First-principles data

optB86b-vdW predicts that ThCr2Si2-type Ru2BaAs2 (space group I4/mmm) has a volume of 21.1 Å³ per atom.

r2SCAN gives PbHf3O8 (space group Immm) ((001) plane strained biaxially by -3%) a volume of 12.3 Å³ per atom.

HSE06 gives Sn2PtCdO6 (space group Cmmm) (P = 3 GPa) a volume of 12.3 Å³ per atom.

In experiments on unstrained HfO2 (P21/c), the volume is 11.53 Å³/atom (diffraction). r2SCAN predicts that polar orthorhombic hafnia (space group Pca21) ((100) plane strained biaxially by +2%) has a volume of 11.4 Å³ per atom.

HSE06 predicts that Pd2VTa (space group P4mm) has a volume of 15.2 Å³ per atom.

r2SCAN gives Al2RhRu2Ti (space group P4mm) a volume of 13.7 Å³ per atom.

LDA predicts that PdAuCa2 (space group P4/mmm) has a volume of 20.8 Å³ per atom.

r2SCAN predicts that AuAlSe2 (space group P42/m) (remark: doubtful: two programs disagree under PBEsol) has a volume of 29.2 Å³ per atom.

r2SCAN predicts that BiScS3 (space group R3c) (-0.8% uniaxial strain parallel to [1-100]) has a volume of 23.9 Å³ per atom.

optB88-vdW predicts that AlAuMg (space group F-43m) has a volume of 20.1 Å³ per atom.

rVV10 predicts that ordered In0.5Ga0.5SbSeTe2 (space group Pm) has a volume of 30.4 Å³ per atom.

PBE0 gives Ga2ZnTe2Se2 (space group C2) a volume of 27.7 Å³ per atom.

In experiments on unstrained GaP (F-43m), the volume is 20.24 Å³/atom (diffraction). optB88-vdW predicts that hexagonal gallium phosphide ((10-10) plane strained biaxially by +1.5%) has a volume of 21.2 Å³ per atom.

LDA predicts that ordered Sc0.75In0.25N (space group Pm-3m) (P = 3 GPa) has a volume of 11.2 Å³ per atom.

r2SCAN gives GaTiSi (space group Cmcm) a volume of 14.9 Å³ per atom.

LDA predicts that AlCsTe2 (space group C2/c) has a volume of 37.8 Å³ per atom.

rev-vdW-DF2 predicts that ordered CdS0.6Te0.4 (space group I-4m2) has a volume of 29.9 Å³ per atom.

TM predicts that V2LuYSe8 (space group I-4) ((001) plane strained biaxially by -0.75%) has a volume of 24.2 Å³ per atom.

r2SCAN predicts that AgAuCdGeTe4 (space group I-4) has a volume of 32.0 Å³ per atom.

SCAN+rVV10 gives SrHfO3 (space group C2/m) a volume of 14.8 Å³ per atom.

PBEsol gives ordered SrGaAlTe0.5S3.5 (space group Cm) (+1.2% uniaxial strain parallel to [100]) a volume of 24.1 Å³ per atom.

rVV10 predicts that Sn3TeSe5 (space group R3) ((0001) plane strained biaxially by +0.75%) has a volume of 28.2 Å³ per atom.

PBEsol gives CoMnSi4 (space group P4/mmm) a volume of 12.5 Å³ per atom.

PBEsol gives GaSnSb (space group P-3m1) (-1.5% uniaxial strain along [1-100]) a volume of 30.7 Å³ per atom.